Compound; Space group; System; experimental value; Functional; Remark; Result
In4GaN5; R3m; -; -; PET-MAD-S 1.6 (machine-learned potential); -; E_f -0.18 eV/atom
In5Ga2As7; I-4m2; -; -; HSE06; -; volume per atom 26.8 Å^3/atom
K2InCl5; C2; -; -; CAM-B3LYP+SOC; -; "calculated E_g (direct) 8.047 eV; isotropic shear modulus μ (Hill approximation) 3.51 GPa; polycrystalline Young's modulus (Hill) 9.34 GPa; Poisson's ratio (Voigt–Reuss–Hill average) 0.330; isotropic aggregate V_P 2.546 km/s; transverse sound velocity v_t of the polycrystalline aggregate 1.281 km/s"
InSc3SeTe5; R3m; -; -; rev-vdW-DF2; doubtful: the gap is so narrow that the bands may be inverted; hole conductivity effective mass (directional harmonic mean) 0.255 m0
CoPtF6; R-3; -1.6% biaxial strain in the (10-10) plane; -; r2SCAN; without LO-TO splitting; top zone-centre optical mode 567 1/cm
TiSiC2; Cm; -; -; PBEsol; -; volume per atom 11.6 Å^3/atom
Y2RuMg; P4/mmm; -; -; r2SCAN; -; "basal-plane ρλ 23.35 10⁻¹⁶ Ω m²; ρ_0 × λ (∥ c) 12.44 10⁻¹⁶ Ω m²"
CsCl-type PdLi; Pm-3m; -; -; LAK; -; "electronic density of states near the Fermi level (within about 0.2 eV) 0.247 states/eV per atom; mean Fermi speed 9.391 10⁵ m/s"
InScO3; Imma; -; -; r2SCAN; -; lowest zone-centre optic mode frequency (negative when imaginary) 31.44 1/cm
Sr2TlIO6; R3; -; -; AM05; -; calculated band gap 2.43 eV
NbVW; I4mm; -; -; optB86b-vdW; -; volume per atom 15.6 Å^3/atom
Cu2ScAlSe4; I-42m; +0.5% biaxial strain in the (001) plane; -; PBEsol; doubtful; "one-third of the trace of the high-frequency dielectric tensor 8.770; mean long-wavelength refractive index 2.961"
NaCl-type strontium oxide; -; +1.2% biaxial strain in the (110) plane; unstrained SrO (Fm-3m): volume = 14.99 Å³/atom (diffraction); PET-OMAD-S (machine-learned potential); -; volume per atom 17.1 Å^3/atom
MgBeSn2P2As2; P1; -; -; SG4; -; volume per atom 23.1 Å^3/atom
Y2Ir2In; Immm; -; -; SCAN; doubtful: it includes the strain energy of another functional's geometry; E_f -0.92 eV/atom
Hg4S3Te; P-4m2; -; -; LDA; doubtful: it includes the strain energy of another functional's geometry; E_f -0.22 eV/atom
In2Al2AsP3; R3m; -; -; r2SCAN; doubtful; c-axis lattice thermal conductivity at 300 K 14.39 W/m·K
GaAlS2Se; Cm; -; -; LDA; -; "transverse sound velocity v_t of the polycrystalline aggregate 2.588 km/s; Θ_D (elastic) 306.8 K"
Ge3Sb2Se2Te4; R3m; -; -; r²SCAN+rVV10; -; "lattice constant a 4.108 Å; lattice parameter c 62.92 Å; D_calc 6.121 g/cm3; average nearest-neighbor distance 2.834 Å"
AlInGa2O6; Cm; -; -; r²SCAN+D3(BJ); -; E_f -2.24 eV/atom
cadmium thioaluminate; P-42m; -; CdAl2S4 (I-4): highest zone-centre phonon = 446.9 cm⁻¹ (single crystal, Raman scattering at room temperature); N12; without LO-TO splitting; top zone-centre optical mode 474 1/cm
Ca3Cd2Cu2As4; P-3m1; -; -; PBEsol; -; calculated E_g (direct) 0.258 eV
BaMgN12; F222; -; -; PBEsol; doubtful; hole conductivity effective mass (directional harmonic mean) 1.934 m0
GeHfO4; C2221; -; -; SevenNet-l3i5 (machine-learned potential); without LO-TO splitting; top zone-centre optical mode 987 1/cm